Computed values

rock-salt LaN by PET-OMat-S (machine-learned potential) → bulk modulus 118 GPa; vs measured: bulk modulus 135.5 GPa (powder, high-pressure XRD)
CoFe7B4 (Cmm2, #35) by PET-OMat-S (machine-learned potential) → bulk modulus 235 GPa